First-principles data

Au5Ni4 in I4/mmm
functional: EAM (force field)
VRH shear modulus G: 34.23 GPa
polycrystalline Young's modulus (Hill): 95.20 GPa
c11: 201.4 GPa
c12: 104.8 GPa
c13: 134.7 GPa
c33: 155.7 GPa

Ga4BP4Sb, (11-20) film, ≈8-Å-thick layer with the outermost P substituted by As, indices in the ordered crystal's lattice basis
functional: r²SCAN
VBM depth below vacuum: 4.94 eV

Nb5BGe3 in P63/mcm
functional: rev-vdW-DF2
density of electronic states g(E) within roughly 0.4 eV on either side of the Fermi level: 0.493 states/eV per atom

AuTlS2 in P4/mbm, Si-for-Tl substitution, on 1 of 8 sublattice sites
functional: r²SCAN
ΔE_sub: 3.37 eV

SnPtS2Se2 in Cm, sheet, number of layers: 2
functional: rVV10
remark: doubtful
VBM depth below vacuum: 5.33 eV

Y2Zr2O7(010) surface in C2/m, 14.1 Å slab
functional: r2SCAN+D3(BJ)-ATM
surface energy: 1.44 J m⁻²

D019 Mn3Ge, Ir-for-Ge substitution, on 1 of 6 sublattice sites
functional: HSE12s
density of electronic states g(E) within roughly 0.4 eV on either side of the Fermi level: 0.394 states/eV per atom
spin polarisation of the electronic states near the Fermi level: -42.60 %
net spin magnetic moment per cell: 74.9 μB
largest on-site spin moment: 4.235 μB

FeB in Cmcm
functional: LDA
density of electronic states g(E) within roughly 0.4 eV on either side of the Fermi level: 0.706 states/eV per atom
spin polarisation of the electronic states near the Fermi level: -48.52 %

Sr2Cu2GeSi in P4mm
functional: PBEsol
density of electronic states g(E) within roughly 0.4 eV on either side of the Fermi level: 0.496 states/eV per atom

Na2LaYTe3S in Pm
functional: optB88-vdW
harmonic mean of the directional hole effective masses: 0.453 m0

LaLuO3 in R-3, neutral Kr interstitial, 30-atom cell
functional: HSE06
computed widest DOS gap near the Fermi level E_F: 5.164 eV
computed E_LUMO − E_HOMO: 5.164 eV
experimental value: undoped LaLuO3 (perovskite, Pnma): optical gap = 5.6 eV

HfTiNbSn, (110) film, approximately 12 Å thick
functional: rev-vdW-DF2
WF: 4.66 eV

Ba3Pd2Ag7 in R-3m
functional: PBEsol
bulk modulus B_0: 65 GPa

Nb4AlC2As in P-6m2, neutral As-on-Nb antisite (site 2 of 2), cell size N_atoms = 32
functional: SG4
density of electronic states g(E) within roughly 0.4 eV on either side of the Fermi level: 0.398 states/eV per atom

In2AsBi(110) surface in I-42d, 6.9 Å slab
functional: r²SCAN
electron affinity (EA): 4.26 eV

Ti5Pt5Ge3Si2 in R3m, Au substituting for Pt (site 2 of 5), 20% Au
functional: r2SCAN+D3(BJ)
computed widest DOS gap near the Fermi level E_F: 0.786 eV
computed E_LUMO − E_HOMO: 0.000 eV

MoO2(311) surface in Fm-3m, 8.9 Å slab
functional: r2SCAN+D3(BJ)-ATM
surface energy: 2.31 J m⁻²

InAl5N3P3 in P3m1, Ge-for-P substitution (next to 3 Al and 1 In), on 1 of 12 sublattice sites
functional: PBEsol
remark: doubtful
ΔE_sub: 1.67 eV

LaRhPdIn2(100) surface in P4/nmm, 4.5 Å slab
functional: PBEsol
density of electronic states g(E) within roughly 0.2 eV on either side of the Fermi level: 0.575 states/eV per atom

Y3ZnGa2(110) surface in P4/mmm, 9.9 Å slab
functional: r²SCAN
surface energy: 1.13 J m⁻²

LaIr4Ge6 in I-42m
functional: PBEsol
min. optical phonon freq. at Γ (imag. as negative): 76.74 1/cm

chalcopyrite CdGeAs2 in I-42d
functional: HSE06
computed widest DOS gap near the Fermi level E_F: 0.444 eV
computed E_LUMO − E_HOMO: 0.444 eV
experimental value: band gap = 0.53 eV

Ta2W5 in C2/m
functional: HSE06
formation energy: -0.09 eV atom⁻¹

Ti5NbRu6 in Immm
functional: PET-MAD-S 1.6 (machine-learned potential)
bulk modulus B_0: 161 GPa